Calculated properties

When Tl3SmSc2Te6 in C2/m is calculated with r²SCAN+rVV10, the formation energy is -1.13 eV per atom. When PtRu3Y4 in P4/mmm, tetragonal is calculated with r2SCAN, the electrons per atom (filled shells, Y 4d) is 2.0, the band centre from the Fermi level (filled shells, Y 4d) is -2.02 eV, the electrons per atom (filled shells, Ru 4d) is 7.5, the band centre from the Fermi level (filled shells, Ru 4d) is -1.44 eV, the electrons per atom (filled shells, Pt 5d) is 8.9 and the band centre from the Fermi level (filled shells, Pt 5d) is -3.49 eV. We ran r²SCAN shifted to the HSE06 gap on Mo2ZrO8 in P-3m1, trigonal and found that its refractive index at long wavelengths is 1.97, its electronic permittivity is 3.89, its refractive index at 589 nm is 2.03, its birefringence at long wavelengths is 0.053, its birefringence at 589 nm is 0.055 and its Abbe number is 24. When ZnMn2N in R3m, rhombohedral is calculated with r2SCAN, the mean Bader basin volume (Mn) is 11.0 Å³, the mean Bader basin volume (Zn) is 16.1 Å³ and the mean Bader basin volume (N) is 10.0 Å³. When PuPaBa2O6 in P21/c, monoclinic is calculated with r2SCAN, the nearest neighbours (Pa–O) is 2.18 Å, the nearest neighbours (Pu–O) is 2.33 Å and the nearest neighbours (Ba–O) is 2.68 Å. We ran r²SCAN+rVV10 on ScY3Ba3Se8 in R-3m, rhombohedral and found that its plasma frequency is 2.97 eV, its rms Fermi velocity is 6.04 ×10⁵ m/s, its resistivity times mean free path is 33.9 ×10⁻¹⁶ Ω m², its lowest plasma frequency is 2.87 eV, its highest plasma frequency is 3.02 eV and its resistivity times mean free path along best axis is 33.6 ×10⁻¹⁶ Ω m². We ran r²SCAN+rVV10 on Ba4Se3Br in I4/mmm and found that its absorption of a small sphere in water (400 to 700 nm) is 0.63 μm²/μm³ and its absorption of a small sphere in water (700 to 1350 nm) is 24 μm²/μm³. When RbGdAgTe3 in Cmcm is calculated with r²SCAN+rVV10, the states at the Fermi level is 0.62 per eV per atom. We ran r²SCAN+U on CrCmO3 in Pnma, orthorhombic and found that its field gradient Vzz (Cr) is 0.38 ×10²¹ V/m², its field gradient's asymmetry (Cr) is 0.89, its quadrupole coupling size (Cr) is 1.39 MHz and its highest NQR line (Cr) is 0.779 MHz. When AlPdNiMn in F-43m, cubic is calculated with r2SCAN, the states at the Fermi level is 0.54 per eV per atom. We ran r2SCAN on AlPd4Ge in Pmc21, orthorhombic and found that its volume is 14.7 Å³ per atom. When MgNa2Si in P63/mmc, hexagonal is calculated with r²SCAN + SOC, the r2SCAN gap with the coupling is 0.21 eV. When PbCrO4 in Pnma is calculated with HSE06, the calculated band gap is 2.92 eV. In experiments on PbCrO4 (monazite, monoclinic P21/n, P21/c), the band gap is 2.3 eV (optical absorption). We ran r2SCAN on Ba2AgZn4Al3 in P-4m2 and found that its states at the Fermi level is 0.40 per eV per atom. We ran r2SCAN on Ag2GeTeO6 in P-31c, trigonal and found that its r2SCAN gap without the coupling is 0.60 eV. When C16H13N3O5S in P-1 is calculated with r²SCAN+rVV10, the electrons per atom (filled shells, N 2p) is 3.0, the band centre from the valence band top (filled shells, N 2p) is -5.59 eV, the electrons per atom (filled shells, S 3p) is 1.5 and the band centre from the valence band top (filled shells, S 3p) is -6.15 eV.